1. Cs2Li2SiO4 [P-1], -3.6% biaxial strain in the (100) plane, other dimensions held: HSE06@PBE calculated E_g^dir 6.044 eV
2. Ga2Se4Sr [Cccm, No. 66], +2.4% equibiaxial strain in (010): PBEsol+D3 calculated E_g^dir 2.010 eV
3. InGa5N6 [P31m], +2% biaxial strain in the (10-10) plane: HSE06@PBE calculated E_g^dir 2.253 eV
4. GaAl2N3 [P3m1], +3% uniaxial strain along [0001]: PBE+D3 calculated E_g^dir 2.685 eV; vs measured: GaAl2N3 (alloy, P63mc): band gap 4.87 eV (film, optical transmittance and reflectance)